DFT results

We ran DFT-HSE06 on YNbO4 (P2/c) (-1.2% uniaxial strain along [100]) and found that its mean atomic volume is 12 Å³/atom. When unstrained YNbO4 (C2/c) is measured, the volume is 12.36 Å³/atom (diffraction).
We ran EAM (force field) on Ni10PtFe (C2/m) (under uniaxial strain of -2.4% in the [010] direction) and found that its mean atomic volume is 11 Å³/atom.
We ran DFT-PBEsol on Sr2P2O7 (C2/m) and found that its mean atomic volume is 15 Å³/atom. As measured, Sr2P2O7 (Pna21) has a volume of 14.42 Å³/atom (diffraction).
We ran PET-OMat-S (machine-learned potential) on SrFe2F6 (P-31m) (remark: doubtful: it relaxed to a cell whose proportions differ from the given one's by over 8%) and found that its mean atomic volume is 15 Å³/atom.
We ran SCAN on InZr3N (Pm-3m) and found that its mean atomic volume is 18 Å³/atom.
When AlCsTe2 (C2/c) is calculated with DFT-PBEsol, the mean atomic volume is 39 Å³/atom.
We ran DFT-r2SCAN on K3Mg2BiO6 (C2/m) and found that its mean atomic volume is 14 Å³/atom.
When In6P3BiSb2 (P3m1) is calculated with HISS, the mean atomic volume is 30 Å³/atom.
When YAcRb2TeS3 (Pm) is calculated with DFT-PBEsol, the mean atomic volume is 32 Å³/atom.
When BaSiF6 (R-3m) (+3% uniaxial strain along [0001]) is calculated with DFT-HSE06, the mean atomic volume is 14 Å³/atom. In the lab, unstrained BaSiF6 (R-3m) shows a volume of 13.08 Å³/atom (diffraction).
When ZrBaN2 (P4/nmm) (under 12 GPa pressure) is calculated with BLYP, the mean atomic volume is 17 Å³/atom.
We ran rVV10 on Sn2HfS6 (R-3) and found that its mean atomic volume is 24 Å³/atom.
We ran r2SCAN+D3(BJ) on Sn2LaKO6 (Imm2) and found that its mean atomic volume is 13 Å³/atom.
When ordered Hf0.5Ti0.5WO4 (Cmmm) is calculated with DFT-r2SCAN, the mean atomic volume is 11 Å³/atom.
We ran r2SCAN+D3(BJ) on Li2HfCl6 (R-3) (-1% uniaxial strain along [11-20]) and found that its mean atomic volume is 22 Å³/atom.
We ran MACE-MPA-0 (machine-learned potential) on ScAcK2Se4 (P2/m) and found that its mean atomic volume is 31 Å³/atom.